Experimentally, In2 Li2 S6 Si1 (Cc) has a = 12.074, b = 7.022, c = 12.08 Å (single crystal, 296 K, single-crystal diffraction, on the paper's own axes). LAK predicts that monoclinic In2 Li2 S6 Si1 (#9) has a lattice constant a of 12.300 Å, a lattice constant b of 7.105 Å, a lattice constant c of 12.295 Å and a cell angle β of 110.28 degrees. In the lab, ZnAl2O4 (Fd-3m) shows a C44 of 139 GPa (spinel, single crystal, 298 K, Brillouin scattering). optB88-vdW predicts that ZnAl2O4 spinel (Fd-3m) has an elastic constant C33 of 285 GPa, an elastic constant C44 of 141 GPa and an elastic constant C66 of 141 GPa. r2SCAN0 gives trigonal S1 Se1 Zr1 (#156) a lattice constant a of 3.741 Å and a lattice constant c of 6.301 Å. r2SCANh gives tetragonal C2 Ca1 (#139) a calculated band gap of 2.43 eV.